PET-OMAD-S (machine-learned potential) run on CaPb3 (Pm-3m) finished: mean atomic volume = 28.7 Å³ per atom; vs experiment: volume = 29.25 Å³/atom (diffraction)
GGA-PBEsol run on monoclinic BaGa2As2 (P2_1/c, #14) finished: mean atomic volume = 25.3 Å³ per atom; vs experiment: volume = 25.62 Å³/atom (200 K, diffraction)
PET-OMAD-S (machine-learned potential) run on tetragonal YAl2 (I4_1/amd, #141) finished: mean atomic volume = 19.8 Å³ per atom
r2SCAN+rVV10 run on tetragonal CdCl2 (P-4m2, #115) finished: mean atomic volume = 27.4 Å³ per atom; vs experiment: CdCl2 (R-3m): volume = 24.94 Å³/atom (diffraction)
SevenNet-l3i5 (machine-learned potential) run on RuNi2Cu2 (C2/m) finished: mean atomic volume = 11.7 Å³ per atom
PBE+D3(BJ) run on tetragonal Rb2CdI2Cl2 (I4/mmm, #139) finished: mean atomic volume = 35.9 Å³ per atom
rev-vdW-DF2 run on rhombohedral SnPS3 (R-3, #148) finished: mean atomic volume = 24.0 Å³ per atom; vs experiment: SnPS3 (P21/c): volume = 22.66 Å³/atom (diffraction)
PET-MAD-S 1.6 (machine-learned potential) run on cubic Li2AuGa (F-43m, #216) finished: mean atomic volume = 14.8 Å³ per atom; vs experiment: volume = 14.81 Å³/atom (diffraction)
GGA-PBEsol run on monoclinic IrTe2 (C2/m, #12) finished: mean atomic volume = 23.6 Å³ per atom; vs experiment: IrTe2 (C2): volume = 23.77 Å³/atom (100 K, diffraction)
r²SCAN run on tetragonal PtCoAl4 (I422, #97) finished: mean atomic volume = 15.0 Å³ per atom
GGA-PBEsol run on Ag6AsPO8 (P23) finished: mean atomic volume = 13.7 Å³ per atom
optB88-vdW run on orthorhombic In3GaPSb3 (Pmm2, #25) finished: mean atomic volume = 32.6 Å³ per atom
Vashishta (force field) run on alpha-quartz SiO2 (P3_221, #154) finished: mean atomic volume = 12.6 Å³ per atom; vs experiment: volume = 12.55 Å³/atom (diffraction)
PET-OMat-S (machine-learned potential) run on half-Heusler TaCoSb finished: mean atomic volume = 17.7 Å³ per atom
PET-OMat-S (machine-learned potential) run on cubic ordered Sn0.125Si0.375Ge0.5 (P-43m, #215) finished: mean atomic volume = 23.7 Å³ per atom
PET-OMat-S (machine-learned potential) run on tetragonal Si3CGe2 (I-4m2, #119) finished: mean atomic volume = 17.4 Å³ per atom
PBE+D3(BJ) run on HfTaS2Se2 (Pm) finished: mean atomic volume = 21.1 Å³ per atom
EAM (force field) run on cubic Cu7Ni5Al4 (P-43m, #215) finished: mean atomic volume = 12.9 Å³ per atom
r2SCAN+SOC run on rhombohedral KYF4 (R-3m, #166) finished: mean atomic volume = 15.8 Å³ per atom; vs experiment: KYF4 (P32): volume = 16.39 Å³/atom (293 K, diffraction)
PET-OMAD-S (machine-learned potential) run on cubic ordered Si0.5Ge0.5 (Fm-3m, #225) finished: mean atomic volume = 17.3 Å³ per atom
MS2 run on rhombohedral Mo2CrN3 (R32, #155) finished: mean atomic volume = 9.4 Å³ per atom
GGA-PBE run on hexagonal ZrRe2 (P6_3/mmc, #194) finished: mean atomic volume = 17.6 Å³ per atom
PET-MAD-S 1.6 (machine-learned potential) run on monoclinic ordered Ge0.5Si0.5O2 (P2_1, #4) finished: mean atomic volume = 14.5 Å³ per atom
RPBE run on cubic CsCdCl3 (Pm-3m, #221) finished: mean atomic volume = 31.4 Å³ per atom; vs experiment: volume = 28.12 Å³/atom (diffraction)